Calculated properties

GGA-PBEsol predicts that Li₄Fe₄As₃Bi (P4mm) (-2.4% [001] uniaxial strain) has an atomic volume of 14.9 A^3/atom.
PET-OMAD-S (machine-learned potential) predicts that δ-niobium nitride (at 12 GPa) has an atomic volume of 10.1 A^3/atom. When NbN (Fm-3m) at ambient pressure is measured, the volume is 10.52 Å³/atom (diffraction).
rev-vdW-DF2 predicts that AlB₅N₆ (Amm2) has an atomic volume of 9.8 A^3/atom.
GGA-PBEsol gives Ba₃SrTa₂O₉ (P3̄m1) an atomic volume of 15.4 A^3/atom. Experiment gives Ba3SrTa2O9 (P63/mmc) a volume of 16.34 Å³/atom (diffraction).
GGA-PBEsol predicts that CrWB2 (Amm2) (+1.2% biaxial strain in the (100) plane) has an atomic volume of 9.5 A^3/atom.
GGA-PBE gives LiAgV2O4 (P2/m) an atomic volume of 11.9 A^3/atom.
GGA-PBE gives Mn₅NiSnGe (Amm2) (-1% [001] uniaxial strain) an atomic volume of 12.9 A^3/atom.
GGA-PBEsol predicts that antifluorite sodium selenide (biaxially strained by +2% in the (110) plane) has an atomic volume of 26.5 A^3/atom. Experimentally, unstrained Na2Se (Fm-3m) has a volume of 26.31 Å³/atom (diffraction).
SevenNet-0+D3(BJ) (machine-learned potential) predicts that In2GaAlN4 (P3m1) (at 3 GPa) has an atomic volume of 13.1 A^3/atom.
GGA-PBEsol gives ordered GaAs₀.₅Sb₀.₅ (Pmm2) an atomic volume of 20.7 A^3/atom.
PBE+U predicts that CaMn₂SnO₆ (Amm2) has an atomic volume of 11.6 A^3/atom.
rSCAN predicts that Sc2PBr (P4/mmm) (at 12 GPa) has an atomic volume of 16.7 A^3/atom.